First-principles data

[HSE06] Ga3Sb17 [Cm]: calculated band gap = 0.00 eV
[DD-r2SCANH with spin-orbit coupling] Bi5O7I [Ibca]: calculated band gap = 3.60 eV [measured: band gap = 2.59 eV (orthorhombic, powder, UV-Vis diffuse reflectance)]
[r2SCANh] Mg6Nb5O17(PO4) [Pc]: calculated band gap = 5.27 eV
[HSE06] ordered In0.75Ga0.25N [P63mc]: calculated band gap = 1.10 eV
[HSE06] Ba2Mg2As2S [R-3m]: calculated band gap = 1.79 eV
[HSE06] Bi2MgCdZnBr12 [P312]: calculated band gap = 3.76 eV
[r2SCANh] BiTa8Nb7O40 [Cm]: calculated band gap = 3.46 eV
[HSEsol] Rb3Ca2NbO6 [C2/m]: calculated band gap = 4.98 eV